First-principles data

formula; symmetry; functional; bandgap (r2SCAN, SOC not included) [eV]; observed
C8H11Cl2NPtSe; #2; DFT (r2SCAN); 2.72; -
AsCa4ISe2; #10; DFT (r2SCAN); 0.89; -
CoSb3; #204; DFT (r2SCAN); 0.43; band gap 0.03 eV (skutterudite, ultraviolet photoemission spectroscopy)
Cs2F8PaTl; #119; DFT (r2SCAN); 4.28; -
Cl4CsRbSn; #107; DFT (r2SCAN); 1.70; -
HLiO4S; #14; DFT (r2SCAN); 7.01; -
C18H12N6O4Zn; #5; DFT (r2SCAN); 3.63; -
K5NpS6; #12; DFT (r2SCAN); 0.56; -
C20H36N4O4P2S4; #2; DFT (r2SCAN); 2.75; -
BiMgS2Br; C2/m; DFT (r2SCAN); 2.64; -
CaIn2O8Si2; #14; DFT (r2SCAN); 3.49; -
Cl6InPbTl; #149; DFT (r2SCAN); 3.41; -
BaCuInP2; #12; DFT (r2SCAN); 0.45; -
C12H15Cl3; P-1; DFT (r2SCAN); 3.60; -
C2H3O7PU; #14; DFT (r2SCAN); 2.44; -
La2O6PtZn; #14; DFT (r2SCAN); 2.10; -
As2Ca2Ge; #14; DFT (r2SCAN); 0.65; -
C12H13NO3; #4; DFT (r2SCAN); 3.42; -
C8H4FN3O3; P-1; DFT (r2SCAN); 2.32; -
C14H12ClIN2O3; P-1; DFT (r2SCAN); 3.24; -
ordered TlBr0.5Cl0.5; #123; DFT (r2SCAN); 2.31; -
BCsS3Tl2; #11; DFT (r2SCAN); 2.14; -
SrPb2(BO3)2; P-3; DFT (r2SCAN); 3.64; -
H5LaRu; #71; DFT (r2SCAN); 0.54; -